Simulation summary

LDA predicts that TaMo2Si2C5 in P3m1 has an electronic density of states near the Fermi level (within about 0.2 eV) of 0.416 states/eV per atom. PBEsol predicts that BeZn2STe2 in Imm2 has a highest Gamma-point phonon wavenumber of the calculated cell of 494.5 cm-1. PBEsol predicts that Ca2ScNbO6 in Fm-3m has a formation energy of -3.08 eV/atom. HSEsol gives Ta2Ge in I4/mmm an electronic density of states near the Fermi level (within about 0.2 eV) of 0.294 states/eV per atom and an average Fermi velocity of 7.452 10⁵ m/s. PBEsol gives TiRuFeAl in I-4m2 an electronic density of states near the Fermi level (within about 0.4 eV) of 0.939 states/eV per atom, a spin polarisation near the Fermi level of -42.92 % and a max. atomic spin moment m_s of 0.802 Bohr magnetons. LDA predicts that Pb2Zn2BiSbF2 in P4mm has an electronic density of states near the Fermi level (within about 0.2 eV) of 0.185 states/eV per atom. HISS+SOC predicts that WPt2Cu in P4/mmm (+0.75% equibiaxial strain in (100)) has a calculated bandgap energy of 0.00 eV. Experimentally, Ba3W2O9 (R-3c) has a volume of 14.77 Å³/atom (diffraction). r²SCAN+D3(BJ)-ATM predicts that Ba3W2O9 in R-3m has an atomic volume of 14.1 Å³ per atom. PBEsol gives B4CO4 in I-4 a compression modulus of 258 GPa. PBEsol gives Sr2ZnAl6 in C2/m (in the Ca2ZnAl6 lattice) an electronic density of states near the Fermi level (within about 0.2 eV) of 0.361 states/eV per atom. PBEsol+DMFT gives V2Co3Al in P4/mmm a calculated bandgap energy of 0.00 eV. LDA gives SrMg2H6 in P-31m (-2.25% biaxial strain in (11-20), no Poisson relaxation) (remark: without LO-TO splitting) a highest optical phonon frequency at Γ of 1396 cm-1. r2SCAN predicts that VW3CN3 in Amm2 has an atomic volume of 9.9 Å³ per atom. HSE06 gives MoVSe4 in P-6m2 (in the MoVS4 lattice) a max. atomic spin moment m_s of 1.123 Bohr magnetons. In experiments on Li3P (P63/mmc), the volume is 14.63 Å³/atom (167 K, diffraction). PBEsol predicts that hexagonal Li3P in P63/mmc has an atomic volume of 14.3 Å³ per atom. Experiment gives unstrained InN (P63mc) a volume of 15.39 Å³/atom (diffraction). r2SCAN gives InN (indium nitride) (-4.5% equibiaxial strain in (10-10)) an atomic volume of 14.9 Å³ per atom. PBEsol on HSE06 bands + spin-orbit coupling predicts that B2PSb in R3m (+3% equibiaxial strain in (11-20)) has an isotropically averaged electron mobility μ_e at 300 K of 645.5 cm² V⁻¹ s⁻¹, a mean electron mobility in the plane of strain at 300 K of 711.0 cm² V⁻¹ s⁻¹ and a μ_e,⊥(300 K) along the strain-plane normal of 514.5 cm² V⁻¹ s⁻¹. When BaZrO3 (Pm-3m) is measured, the band gap is 5.3 eV (cubic perovskite). GW (G0W0@HSE06) predicts that cubic barium zirconate has a calculated bandgap energy of 5.25 eV. PBEsol predicts that RbLiZnSe2 in I-4m2 has a conduction-band effective mass of 0.18 m_e. r²SCAN+D3(BJ)-ATM gives double perovskite NaLa2TaO6 (remark: doubtful: it includes the strain energy of another functional's geometry) a formation energy of -3.38 eV/atom. r2SCAN gives Mg2SeTe in I-42d a lowest Γ-point phonon frequency excluding acoustic modes (imaginary reported as negative) of 67.61 cm-1, a mean electronic dielectric constant ε_∞ of 4.666, a mean long-wavelength refractive index of 2.160 and a birefringence (n_e − n_o) of 0.003. PBEsol predicts that MnCu2Al Heusler alloy in Fm-3m has a lowest Γ-point phonon frequency excluding acoustic modes (imaginary reported as negative) of 157.6 cm-1. MS1 gives TaMoIr2 in Pmmm an electronic density of states near the Fermi level (within about 0.2 eV) of 0.739 states/eV per atom and an average Fermi velocity of 5.376 10⁵ m/s. HSE06+BSE predicts that orthorhombic perovskite lanthanum gallate (applied [100]–[010] shear of +3.6%) has a n(589 nm) with excitonic effects of 2.169.